Calculated properties

GGA-PBEsol run on Cs₃Rb₃Zn₂HgTe₃ (Imm2) finished: volume = 40 Å³ per atom
GGA-PBEsol run on Ba₂InO₃F (P4/nmm), +2% biaxial strain in the (001) plane finished: lowest optical phonon at the zone centre (negative if imaginary) = 39.10 cm⁻¹, mean electronic relative permittivity = 3.982, long-wavelength refractive index (mean over directions) = 1.995, birefringence (extraordinary less ordinary index) = -0.058
DFT-LDA run on carbon dioxide (P4₂/mnm), at 4 GPa finished: volume = 11 Å³ per atom; vs experimental value: CO2 (Pa-3) at ambient pressure: volume 14.82 Å³/atom (150 K, diffraction)
DFT-LDA run on Sr₂OBr₂ (Ibam) finished: electron effective mass = 0.32 electron masses